First-principles data

formula & space group & case & theory & remark & result & observed \\
\hline
SrMn2B2O7 & R32 & - & PBE+U & - & highest spin magnetic moment among all atomic sites 4.060 Bohr magnetons & - \\
zinc-blende Si$_{0.5}$Ge$_{0.5}$ & No. 216 & - & r2SCAN & - & atomic volume 21.3 Å3/atom & - \\
ordered Ba$_{0.5}$Ca$_{0.5}$ZrO$_3$ & No. 25 & - & rigid-ion Morse (force field) & - & arithmetic mean of the Voigt and Reuss shear moduli 93.43 GPa; Young's modulus (Voigt–Reuss–Hill average) 237.0 GPa; polycrystalline Poisson's ratio ν (Hill average) 0.268; isotropic aggregate V$_P$ 7.510 km s⁻¹; S-wave velocity of the polycrystalline material 4.226 km s⁻¹; θ$_D$ from elastic constants 574.5 K & - \\
high quartz (SiO$_2$) & - & +3% biaxial strain parallel to (0001) & non-SCC DFTB (tight binding) & - & atomic volume 13.3 Å3/atom & unstrained SiO2 (P6222): volume 13.23 Å³/atom (diffraction) \\
CuGa$_5$Se$_8$ & No. 111 & -3.6% [110] uniaxial strain, lateral dimensions fixed & PBEsol & - & calculated band-gap energy 0.36 eV & - \\
Hf$_2$Zr$_3$CN$_4$ & No. 166 & - & PBEsol & - & density of states within about 0.2 eV of the Fermi energy 0.294 states/eV per atom & - \\
Zr2CN & C2/m & -0.8% uniaxial strain along [010] & LDA & - & lattice constant a 12.22 angstrom; b-axis lattice constant 3.181 angstrom; lattice parameter c 7.782 angstrom; ρ$_{calc}$ 7.192 g/cm3; nearest-neighbor distance averaged over all atoms 2.264 angstrom; shortest C–X distance (X in the first shell) 2.255 angstrom & - \\
InS & - & 2D sheet & WC & without LO-TO splitting & ω$_{max}$(Γ) 297 1/cm & - \\
rhombohedral perovskite LaAlO$_3$ & - & +2% biaxial strain parallel to (11$\bar{2}$0) & PBEsol & - & relative change in the (11$\bar{2}$0) interplanar spacing -1.351 % & - \\
Zn$_2$SbBr & No. 156 & uniaxial strain ε = +2% along [1$\bar{1}$00] & PBE+D3(BJ) & - & calculated band-gap energy 0.00 eV & - \\
TiHf2Si6 & C222 & - & PET-OMAD-S (machine-learned potential) & without LO-TO splitting & ω$_{max}$(Γ) 362 1/cm & - \\
Li3CaGaTe4 & P-43m & - & PBEsol & - & m$_e$* 0.24 m0 & - \\
PbTiO3 & Amm2 & - & PBEsol & - & calculated band-gap energy 1.86 eV & - \\
NiRuAl$_6$ & No. 187 & - & PET-OMat-S (machine-learned potential) & - & compression modulus 125 GPa & - \\
InAgO & No. 123 & - & r2SCAN & - & density of states within about 0.2 eV of the Fermi energy 0.150 states/eV per atom; mean Fermi speed 7.671 10⁵ m/s & - \\
ordered Hf$_{0.5}$Zr$_{0.5}$S$_{0.75}$Se$_{1.25}$ & No. 156 & +2% biaxial strain parallel to (0001) & PW91 & - & calculated smallest direct gap 0.965 eV & - \\
ordered Sn$_{0.5}$Ge$_{0.5}$ & No. 119 & - & PBEsol & - & electronic density of states at the Fermi level N(E$_F$) 0.438 states/eV per atom; mean Fermi speed 12.69 10⁵ m/s & - \\
Pt$_2$NiCu$_9$ & No. 123 & -2% biaxial strain parallel to (110) & PW91 & - & atomic volume 12.2 Å3/atom & - \\
Cu$_2$O$_3$ & No. 224 & - & r2SCAN+D3(BJ) & - & atomic volume 9.9 Å3/atom & - \\
Na$_3$TaS$_4$ & No. 217 & - & PET-OMat-S (machine-learned potential) & - & atomic volume 23.5 Å3/atom & - \\
austenitic Ni$_2$MnGa & - & - & PBEsol & without LO-TO splitting & ω$_{max}$(Γ) 261 1/cm & - \\
AgCuAl3 & Cm & - & r2SCAN & - & shortest Cu–X distance (X in the first shell) 2.593 angstrom; d$_{max}$ from Cu to its first coordination shell 2.933 angstrom & - \\
BaCaOS & No. 160 & - & PBE & - & min. optical phonon freq. at Γ (imag. as negative) 84.45 1/cm; average ε$_∞$ 4.763; long-wavelength refractive index n$_∞$ averaged over polarisation directions 2.182; optical anisotropy Δn (n$_e$ − n$_o$) -0.009 & - \\
MgSiO3 & Imm2 & started as Cm & PBEsol & - & min. optical phonon freq. at Γ (imag. as negative) 175.3 1/cm; average ε$_∞$ 3.343; long-wavelength refractive index n$_∞$ averaged over polarisation directions 1.828 & MgSiO3 (Pbca): electronic permittivity 2.76 (along a, 60 K, polarised infrared reflectance); MgSiO3 (enstatite): refractive index 1.66 (at 589 nm, single listed value) \\